First-principles data

ordered In0.5Ga0.5S0.25Se0.75, 2D form, strained +0.75% along both in-plane axes / RPBE (remark: doubtful) / hole mass (harmonic mean over directions) 4.748 m_e
cubic perovskite SrFeO3 (Pm-3m), spin polarisation off / r2SCAN / calculated band gap 0.00 eV [experimental value: SrFeO3 (Pm-3m): band gap 0.0 eV (film, ellipsometry)]
Ba2PbSn3O9 (P4/mmm), +1% uniaxial strain along [100] / r2SCAN / volume 14.0 Å³ per atom
bcc Mg / PBEsol / density of states within about 0.2 eV of the Fermi level 0.424 states/eV per atom / mean Fermi velocity 11.27 10⁵ m/s / elastic constant C11 35.45 GPa / elastic constant C12 37.89 GPa / elastic constant C44 32.01 GPa
GeBi2Sb2Te7 (P3m1), (0001) in-plane biaxial strain of -2.4% / rev-vdW-DF2 / volume 31.8 Å³ per atom
rhombohedral perovskite KNbO3 / PBE / lattice constant a 5.733 Å / lattice constant c 7.057 Å / density 4.465 g/cm³ / mean distance to the nearest neighbour 2.071 Å [experimental value: KNbO3 (orthorhombic, Amm2): density 4.621 g/cm³ (single crystal)]
SnPbSi3Ge5 (P1) / LDA / formation energy 0.08 eV per atom
Fe2Pt2Co3 (I4/mmm) / MACE-MPA-0 (machine-learned potential) / volume 12.8 Å³ per atom
Zn2AsF (R3m), under 10 GPa / PBEsol / change in volume -13.63 %
PbFCl-type CaHBr, +2% equibiaxial strain in (001), other strain components zero / SevenNet-l3i5+D3(BJ) (machine-learned potential) (remark: without LO-TO splitting) / highest zone-center phonon frequency 1153 cm⁻¹
ZrReS4 (P-6m2), +1% equibiaxial strain in (0001), other strain components zero / PBE+D3(BJ) / density of states within about 0.2 eV of the Fermi level 0.575 states/eV per atom / energy relative to the unstrained cell 2.508 meV/atom / mean in-plane stress, positive in tension 2.291 GPa
CuAu-ordered Ga0.5Al0.5As (P-4m2), +3% [100] uniaxial strain / r2SCAN+D4 / hole mass (harmonic mean over directions) 0.199 m_e / energy relative to the unstrained cell 7.288 meV/atom / uniaxial stress, positive in tension 3.398 GPa
ordered Mg0.2Zn0.8O (R3m), (0001) in-plane biaxial strain of +3% / rigid-ion Morse (force field) / volume 12.1 Å³ per atom
Zr6AlSiC4 (P-6m2) / PBEsol / density of states within about 0.4 eV of the Fermi level 0.296 states/eV per atom
zinc-blende FeN (F-43m), (001) in-plane biaxial strain of +2.4% / PBEsol (remark: without LO-TO splitting) / highest zone-center phonon frequency 651 cm⁻¹
ordered ZnS0.75Se0.25 (P3m1) / Stillinger-Weber (force field) / lowest optical phonon at the zone centre (negative if imaginary) 59.32 cm⁻¹
Y6ZnInC2 (P4/mmm) / PBEsol / density 5.382 g/cm³ / mean distance to the nearest neighbour 2.622 Å / lattice constant a 4.842 Å / lattice constant c 9.709 Å / mean distance from the Y site to its 2 nearest neighbours 2.423 Å
SbBN2 (P-62m) / r2SCAN+rVV10 / volume 12.1 Å³ per atom
PbTaO3 (Pm-3m) / LDA / density of states within about 0.2 eV of the Fermi level 0.416 states/eV per atom
GeBi2Sb2Se7 (P3m1) / HSE06@PBE (remark: doubtful: the step to a band edge, which was taken from another method's bands, may not hold here) / calculated smallest direct gap 0.326 eV
BaSc2TiO6 (R32) / PBE / calculated smallest direct gap 2.260 eV
Sn3PbO4, 2D form, -0.8% in-plane uniaxial strain perpendicular to the shortest lattice vector / PET-MAD-S 1.6 (machine-learned potential) (remark: without LO-TO splitting) / highest zone-center phonon frequency 550 cm⁻¹
AuCuSn2 (R-3), (0001) in-plane biaxial strain of +1% / PET-MAD-S 1.6 (machine-learned potential) / energy relative to the unstrained cell 1.847 meV/atom / mean in-plane stress, positive in tension 1.409 GPa
MoSn2Te6 (C2/m) / rev-vdW-DF2 / density 6.869 g/cm³ / mean distance to the nearest neighbour 2.838 Å / lattice constant a 22.89 Å / lattice constant b 3.805 Å / lattice constant c 6.126 Å / β of the conventional cell 95.21 °